crystal & space group & functional & result & experiment \\
\hline
Co$_{3}$Al$_{2}$Si$_{3}$O$_{12}$ & #230 & r2SCAN & calculated minimum direct energy gap 2.30 eV & - \\
Cs$_{5}$P$_{5}$Se$_{12}$ & #81 & r2SCAN0 & formation enthalpy -0.78 eV atom⁻¹ & - \\
C15 YIr2 & Fd-3m & PBE+D3 & formation enthalpy -0.80 eV atom⁻¹ & formation enthalpy = -178 kJ/mol (give or take 0.029, by direct-synthesis calorimetry) \\
BaSO4 & Pnma & r2SCAN & mean atomic volume 14.5 Å³/atom & volume = 14.44 Å³/atom (diffraction) \\